Task: estimate the at 0 K, r2SCAN result for SnKAsTe (Pca21).
Answer: largest clamped Pockels coefficient r 5.97 pm/V, largest clamped n³r 114.7 pm/V and clamped n³r over the permittivity along the field in the best direction 11.62 pm/V

Task: estimate the HSE06 result for BiMgK (P4/nmm).
Answer: calculated band gap 1.00 eV
When it is measured, the band gap is 0.02 eV (single crystal, 5.2 K, scanning tunnelling spectroscopy).